At the DFT-r2SCAN level, orthorhombic La3Au4Si4 (space group Immm) shows a mean linear thermal expansion at 300 K in the full quasi-harmonic approximation by r2SCAN of 13.1 10⁻⁶/K and a share of the positive part of the expansion at 300 K that modes with a negative Grüneisen parameter cancel, by r2SCAN of 0.0 %.
According to r2SCAN+D4, orthorhombic cadmium hydroxide (Cd(OH)2) (space group Pmn21) has a mean linear thermal expansion at 300 K in the full quasi-harmonic approximation by r2SCAN of 17.0 10⁻⁶/K and a share of the other modes' expansion at 300 K that stiffening modes cancel, by r2SCAN of 4 %.
At the DFT-r2SCAN level, Sc2Ni2Sn (space group P4/mbm) shows a mean linear thermal expansion at 300 K in the full quasi-harmonic approximation by r2SCAN of 13.9 10⁻⁶/K and a share of the positive part of the expansion at 300 K that modes with a negative Grüneisen parameter cancel, by r2SCAN of 0.0 %.
At the r2SCAN+rVV10, fully quasi-harmonic level, monoclinic Ba(OH)2·H2O (space group Pm) shows a mean linear thermal expansion at 300 K in the full quasi-harmonic approximation by r2SCAN of 34.6 10⁻⁶/K.
At the r2SCAN, fully quasi-harmonic level, orthorhombic sodium tetrafluoroborate shows a mean linear thermal expansion at 300 K in the full quasi-harmonic approximation by r2SCAN of 84.9 10⁻⁶/K. In experiments on it, the linear thermal expansion coefficient is 84.3 10⁻⁶/K (293 to 513 K, synchrotron powder XRD).
At the DFT-r2SCAN level, cubic ThFe4P12 (space group Im-3) shows a mean linear thermal expansion at 300 K in the full quasi-harmonic approximation by r2SCAN of 7.2 10⁻⁶/K and a share of the positive part of the expansion at 300 K that modes with a negative Grüneisen parameter cancel, by r2SCAN of 0.0 %.
According to r2SCAN, fully quasi-harmonic, Ca3N2 (space group R-3c) has a mean linear thermal expansion at 300 K in the full quasi-harmonic approximation by r2SCAN of 10.0 10⁻⁶/K.
According to DFT-r2SCAN, D022 niobium trialuminide has a mean linear thermal expansion at 300 K in the full quasi-harmonic approximation by r2SCAN of 8.8 10⁻⁶/K and a share of the positive part of the expansion at 300 K that modes with a negative Grüneisen parameter cancel, by r2SCAN of 0.0 %.